## Ni3Ti-type Pd$_3$Zr
LDA results
average volume per atom: 15.2 Å^3/atom
experiment: volume 15.74 Å³/atom (diffraction)

## Fe$_2$Mn (Fmmm, no. 69), (001)-plane biaxial strain: +0.8%
MEAM (force field) results
average volume per atom: 12.0 Å^3/atom

## In$_2$Cu$_2$Pd (R-3m, no. 166)
LDA results
average volume per atom: 15.4 Å^3/atom

## Ga$_2$Co$_2$Ir$_2$MnHf (P-4m2, no. 115)
PET-OMat-S (machine-learned potential) results
average volume per atom: 14.0 Å^3/atom

## SnAg$_8$ (I4/mmm, no. 139)
PET-OMat-S (machine-learned potential) results
average volume per atom: 18.5 Å^3/atom

## Zr2Sn (I4/mmm)
PBEsol results
average volume per atom: 22.1 Å^3/atom

## CuZnS2O8 (C2/m), +2.25% biaxial strain in the (001) plane
r2SCAN results
average volume per atom: 11.4 Å^3/atom

## Hg6SSeTe4 (P3m1)
SCAN results
average volume per atom: 31.9 Å^3/atom

## TiV$_2$Si$_2$C$_5$ (P3m1, no. 156), (0001)-plane biaxial strain: +0.5%
PBEsol results
average volume per atom: 11.3 Å^3/atom

## C$_3$H$_9$ClSn (P2$_1$/m, no. 11), external pressure of 1 GPa
rVV10 results
average volume per atom: 10.6 Å^3/atom

## Cd2Hg3S5 (R3m)
PET-MAD-S 1.6+D3(BJ) (machine-learned potential) results
average volume per atom: 25.4 Å^3/atom

## HgWF6 (R-3m)
PBEsol results
average volume per atom: 21.7 Å^3/atom

## EuRh2 (Fd-3m), -3.6% biaxial strain in the (001) plane
MACE-MPA-0 (machine-learned potential) results
average volume per atom: 18.1 Å^3/atom
experiment: unstrained EuRh2 (Fd-3m): volume 17.73 Å³/atom (diffraction)

## BeAu2F4 (I-42m)
PET-MAD-S 1.6 (machine-learned potential) results
average volume per atom: 14.2 Å^3/atom

## Ni$_2$CoTaSi$_5$ (Imm2, no. 44)
GFN1-xTB (tight binding) results
average volume per atom: 15.0 Å^3/atom

## Al$_4$Sc$_2$InN$_7$ (R3m, no. 160), (0001)-plane biaxial strain: +2%
r2SCAN results
average volume per atom: 12.6 Å^3/atom

## NbTa$_3$N$_4$ (Imm2, no. 44), (010)-plane biaxial strain: +0.5%
PBEsol results
average volume per atom: 10.7 Å^3/atom

## Sn$_2$Co$_2$Cu (Pmma, no. 51), (100)-plane biaxial strain: +1.6%
PBEsol results
average volume per atom: 15.2 Å^3/atom

## GaAlNi$_6$Si$_4$ (P6/mmm, no. 191)
HISS results
average volume per atom: 12.6 Å^3/atom

## SnZrPb$_2$O$_6$ (P4mm, no. 99)
r2SCAN results
average volume per atom: 14.1 Å^3/atom

## In$_3$Gd$_3$Si (Imm2, no. 44)
r2SCAN results
average volume per atom: 26.2 Å^3/atom

## Rh$_8$HfZn$_3$ (P3m1, no. 156)
r2SCAN+SOC results
average volume per atom: 15.2 Å^3/atom

## KRbSe2O8F2 (P1), -3% biaxial strain in the (010) plane
r2SCAN results
average volume per atom: 15.9 Å^3/atom

## In$_6$CoLa (P4/mmm, no. 123)
PET-OMat-S (machine-learned potential) results
average volume per atom: 24.8 Å^3/atom